First-principles data

PBEsol gives AgCuGa$_2$Se$_4$ (space group I-4, No. 82) (-2.25% [110] uniaxial strain, lateral dimensions fixed) a mean distance to the nearest neighbour of 2.409 Å, a shortest distance from Ga to its first shell of neighbours of 2.409 Å and a longest distance from Ga to its first shell of neighbours of 2.429 Å. PW91 gives ScLi$_2$ (space group I4/mmm, No. 139) (remark: without LO-TO splitting) a highest zone-center phonon frequency of 385 cm⁻¹. Experimentally, unstrained Si (Fd-3m) has a volume of 20.02 Å³/atom (diffraction). PET-MAD-S 1.6 (machine-learned potential) gives R8 Si (space group R-3) (+2% biaxial strain in the (0001) plane) a volume of 18.7 Å³ per atom. PBEsol gives YSc$_2$InN$_4$ (space group Cmme, No. 67) (remark: doubtful) a hole mass (harmonic mean over directions) of 0.326 m_e. r²SCAN gives a 2D sheet of AlSe (+1.5% uniaxial strain along the shortest lattice vector, other dimensions fixed) an ionization potential of 5.29 eV. PBEsol predicts that Pd$_6$GeSi$_2$ (space group P-6, No. 174) (biaxially strained by +3% in the (0001) plane, cell otherwise fixed) (remark: doubtful: the k-mesh, or the interpolation on it, may be too coarse) has a density of states within about 0.2 eV of the Fermi level of 0.232 states/eV per atom. HSE06@PBE predicts that MgBeSe$_4$ (space group P2$_1$/c, No. 14) (constrained to the MgBeTe$_4$ lattice) has a calculated band gap of 1.85 eV. PBEsol gives Hg2PF (space group R3m) a volume of 23.1 Å³ per atom. In the lab, unstrained MgSiO3 (Pbca) shows a volume of 10.39 Å³/atom (diffraction). rigid-ion Morse (force field) gives MgSiO3 (space group Cm) (+1.5% biaxial strain in the (100) plane) a volume of 10.2 Å³ per atom. GFN1-xTB (tight binding) predicts that ZrS$_2$ (space group P-3m1, No. 164) (P = 3 GPa) (remark: doubtful: it relaxed to a cell whose proportions differ from the given one's by over 8%) has a shear modulus (Hill average) of 21.74 GPa, a Young's modulus (Hill average) of 58.12 GPa, an elastic constant C11 of 108.0 GPa, an elastic constant C12 of 36.68 GPa and an elastic constant C13 of 41.14 GPa. r²SCAN gives AuCuSn2 (space group P3m1) (-3.6% biaxial strain in the (0001) plane) a lattice constant a of 4.103 Å, a lattice constant c of 16.36 Å, a density of 10.40 g/cm³, a mean distance to the nearest neighbour of 2.662 Å, a shortest distance from Au to its first shell of neighbours of 2.709 Å and a longest distance from Au to its first shell of neighbours of 2.996 Å. PBE gives ordered Al$_{0.75}$In$_{0.25}$As (space group P-43m, No. 215) (remark: doubtful) a static dielectric constant of 13.0. PET-MAD-S 1.6 (machine-learned potential) gives ordered CuS$_{0.5}$Se$_{0.5}$ (space group P3m1, No. 156) a volume of 18.6 Å³ per atom. vdW-DF-cx gives ordered CuIn$_{0.75}$Al$_{0.25}$O$_2$ (space group C2/m, No. 12) (+1.5% (001) biaxial strain) (remark: doubtful) a hole mass (harmonic mean over directions) of 4.059 m_e. HSE03 predicts that ordered Na$_{0.5}$Li$_{0.5}$TaO$_3$ (space group Cmmm, No. 65) has a calculated smallest direct gap of 3.971 eV. LDA gives β-brass (CuZn) (space group Pm-3m) a density of states within about 0.2 eV of the Fermi level of 0.252 states/eV per atom and a mean Fermi velocity of 12.80 10⁵ m/s.